Crystal; Space group; System; Method; Remark; Result; measured
orthorhombic As3 Sc4 Se1; Cmmm; -; r2SCAN+SOC; -; formation energy -1.72 eV per atom; -
trigonal Ba1 H1 Mg1 Sb1; P3m1; -; PBEsol; -; "hole mass (harmonic mean over directions) 0.396 m_e; shear modulus (Hill average) 25.68 GPa; Young's modulus (Hill average) 62.17 GPa; elastic constant C11 92.16 GPa; elastic constant C12 31.28 GPa"; -
orthorhombic Be2 N3 P1; Cmc21; +0.75% [001] uniaxial strain; rMS-RPBEl; -; "energy relative to the unstrained cell 0.637 meV/atom; uniaxial stress, positive in tension 3.949 GPa"; -
Hf4AuSiC2; P-6m2; -; r²SCAN; -; "density 12.55 g/cm³; mean distance to the nearest neighbour 2.426 Å; lattice constant a 3.283 Å; lattice constant c 13.65 Å; mean distance from the Hf site to its 3 nearest neighbours 2.283 Å"; -
tetragonal Si1 Ta2; I4/mcm; +2.4% biaxial strain in (110), no Poisson relaxation; r²SCAN; without LO-TO splitting; highest zone-center phonon frequency 405 cm⁻¹; -
CdZn4S2Te3; R3m; -0.8% biaxial strain in the (10-10) plane; MACE-MPA-0+D3(BJ) (machine-learned potential); -; volume 25.7 Å³ per atom; -
orthorhombic Ni2 O4 Pd1; Cmmm; -; HSE06; not the ground state; formation energy -0.96 eV per atom; -
tetragonal Sb1 Y1 Zr1; P4/nmm; -; PET-MAD-S 1.6 (machine-learned potential); without LO-TO splitting; highest zone-center phonon frequency 221 cm⁻¹; -
tetragonal Cu1 Li1 Mg1 S4 Sn1; I-4; biaxially strained by +3% in the (001) plane; HSE06; -; theoretical band gap 2.11 eV; -
orthorhombic Cd3 S2 Se1; Immm; -; PBEsol; -; density of states within about 0.2 eV of the Fermi level 0.172 states/eV per atom; -
Tl2PbCl6; P-3m1; -; optB86b-vdW; doubtful: it relaxed to a cell whose proportions differ from the given one's by over 8%; formation energy -1.01 eV per atom; -
tetragonal Ag2 Ti1; P4/nmm; -; OFR2; -; volume 16.8 Å³ per atom; -
tetragonal Re1 Ta2 W2; I4mm; -; HISS+SOC; -; theoretical band gap 0.00 eV; -
LaAu4Ag2; I4/mmm; -; PBEsol; -; bulk modulus 119 GPa; -
tetragonal F1 Ga1 Mo1 O4; P4/nmm; -; r²SCAN; -; hole mass (harmonic mean over directions) 2.314 m_e; -
inverse Heusler Mn2RuSn; F-43m; -; PET-OMat-S (machine-learned potential); -; volume 15.4 Å³ per atom; -
cubic Ga1 Hf1 Mg1 Rh1; F-43m; -; N12-SX; -; theoretical band gap 0.00 eV; -
orthorhombic Al2 Cu1 Ir1; Cmme; -; r²SCAN; -; "lattice constant a 5.072 Å; lattice constant b 8.055 Å; lattice constant c 5.203 Å; density 9.677 g/cm³; mean distance to the nearest neighbour 2.543 Å"; a = 5.065 Å (X-ray powder diffraction, on the paper's own axes)
MgV2O6; C2/m; -3.6% uniaxial strain along [100], other dimensions held; PBEsol; doubtful: a label or description may not fit the structure that was computed; static dielectric constant 12.3; -
orthorhombic F5 K1 Na1 O1 Rb1 Ti1; Imm2; -; PBEsol; doubtful; mean electron effective mass 9.08 electron masses; -
KTlTeSe4; Cm; +0.8% biaxial strain in the (001) plane; PBEsol; -; volume 28.9 Å³ per atom; -
ScIn2Al; P4/mmm; on the lattice of YIn2Al; HSE12s; -; density of states within about 0.2 eV of the Fermi level 0.525 states/eV per atom; -
tetragonal Al4 Au1 Ga1 Sc1; P4/mmm; -; r²SCAN; -; density of states within about 0.2 eV of the Fermi level 0.324 states/eV per atom; -
orthorhombic ordered Sn0.25Si0.75O2; Pmmm; -; r2SCAN+rVV10; -; hole mass (harmonic mean over directions) 1.378 m_e; -
tetragonal Al1 Co2 Ir1 Pt2; P4mm; cell parameters taken from Co2Pt2NiAl; LDA; -; "density of states within about 0.2 eV of the Fermi level 1.092 states/eV per atom; spin polarisation near the Fermi level -33.37 %; largest spin moment on one atom 1.760 μB"; -
tetragonal Pd7 Ti1; I4/mmm; +2.4% biaxial strain in (100), no Poisson relaxation; PET-OMAD-S (machine-learned potential); without LO-TO splitting; highest zone-center phonon frequency 208 cm⁻¹; -
orthorhombic Ag1 Ba1 Se3 Y1; Cmcm; -; PET-OMAD-S (machine-learned potential); -; lowest optical phonon at the zone centre (negative if imaginary) 42.09 cm⁻¹; -
trigonal Re1 S2 Se4 Sn2; P3m1; -; PBEsol; -; density of states within about 0.2 eV of the Fermi level 0.380 states/eV per atom; -
Ga6Sb3Se2S; C2/m; -; PET-OMAD-S (machine-learned potential); -; formation energy -0.14 eV per atom; -
LiNbO3-type ZnGeO3; R3c; +2% [11-20] uniaxial strain; HSE06+BSE; -; refractive index at 589 nm with excitons 2.070; -
monoclinic Bi1 Br1 Se1; P21/m; applied [010]–[100] shear of +3.38%; r2SCAN+D3(BJ); -; theoretical smallest direct gap 1.833 eV; Bi1 Br1 Se1 (Pnma): smallest direct gap = 1.54 eV (film, room-temperature photoluminescence peak)
trigonal Hg3 S1 Se2; P3m1; -; r²SCAN; -; volume 28.4 Å³ per atom; -